Computed values

crystal & symmetry & method & atomic volume [Å3/atom] & experiment \\
\hline
OsNaKBr₆ & P3̄1c, trigonal & r2SCAN+rVV10 & 32.0 & - \\
K₂BaS₂O₈ & R3̄m, rhombohedral & r2SCAN meta-GGA & 14.6 & - \\
Mo₄TbNa₅O₁₆ & I4₁/a, tetragonal & r2SCAN meta-GGA & 14.2 & volume = 14.33 Å³/atom (diffraction) \\
AlNiSc & P6̄2m, hexagonal & r2SCAN meta-GGA & 15.7 & - \\
Mg3Si2 & P43212 & r2SCAN meta-GGA & 18.7 & - \\
RbOCN & Ima2 & r2SCAN meta-GGA & 18.2 & - \\
Rh₂Y₃Ge₄ & C2/m, monoclinic & r2SCAN meta-GGA & 19.7 & - \\
Pt₆Fe₅V & Cmmm, orthorhombic & r2SCAN meta-GGA & 14.0 & - \\
Ba₇P₃N & Cmcm, orthorhombic & r2SCAN+rVV10 & 34.5 & - \\
Y3Co5B2 & P4/mbm & r2SCAN meta-GGA & 14.0 & - \\
SmPrNBr₃ & C2/m, monoclinic & r2SCAN+rVV10 & 27.3 & - \\
Rh₂HfSi₂ & I4/mmm, tetragonal & r2SCAN meta-GGA & 15.0 & - \\
Au₃Rb₆IBr₂ & C2/m, monoclinic & r2SCAN+rVV10 & 41.6 & - \\
Cd₄HgCl₈ & C2/m, monoclinic & r2SCAN+rVV10 & 25.8 & - \\
Mg4MnPt5 & P4/mmm & r2SCAN meta-GGA & 15.3 & - \\
Sc₃AsOS & P2₁/m, monoclinic & r2SCAN meta-GGA & 18.3 & - \\